Calculated properties

Compound & Space group & System & Theory & Remark & Result & experiment \\
\hline
intermetallic AuCuSn2 & P-6m2 & - & GGA-PBE & - & lattice parameter a 4.301 angstrom; cell parameter along the c axis 10.74 angstrom; density ρ 9.612 g/cm3; average nearest-neighbor distance ⟨d_NN⟩ 2.688 angstrom & - \\
HfPtSe3Te & P3m1 & - & PBE+D3(BJ) & - & computed bandgap energy 0.0 eV & - \\
tin cadmium sulfide (SnCdS2) & P4mm & at 1.5 GPa & rev-vdW-DF2 & doubtful & average DOS within approximately ±0.2 eV of the Fermi level 0.208 states/eV per atom & - \\
cubic perovskite strontium tin oxide & - & uniaxial strain ε = +2% along [001] & PET-MAD-S 1.6+D3(BJ) (machine-learned potential) & - & volume 13 Å³/atom & unstrained SrSnO3 (Pnma): volume 13.07 Å³/atom (diffraction) \\
AgCNS & P63mc & - & PET-MAD-S 1.6 (machine-learned potential) & - & volume 23 Å³/atom & AgCNS (C2/c): volume 18.00 Å³/atom (293 K, diffraction) \\
niobium titanium molybdenum oxide (Nb2TiMoO8) & Pmmm & - & PET-OMat-S (machine-learned potential) & doubtful: it relaxed to a cell whose proportions differ from the given one's by over 8%; without LO-TO splitting & highest optical phonon frequency at Γ 633 1/cm & - \\
rhodium(IV) oxide (RhO2) & Fm-3m & - & LDA & - & volume 9 Å³/atom & - \\
TaSi4C3Ge2 & P3m1 & - & rVV10 & - & volume 15 Å³/atom & - \\
Ga3InTe2Se2 & P3m1 & - & vdW-DF-cx & - & computed E_g^dir 0.347 eV & - \\
InTeI & P21/c & - & PBE+D3(BJ) & - & ΔE_f -0.5 eV/atom & - \\
vanadia (V2O5) & C2/c & fixed Nb2O5 cell & GGA-PBE & - & average nearest-neighbor distance ⟨d_NN⟩ 1.675 angstrom; mean V-site bond distance (CN = 6) 2.116 angstrom & - \\
Ir2Pd & I4/mmm & - & GGA-PBE & - & volume 15 Å³/atom & - \\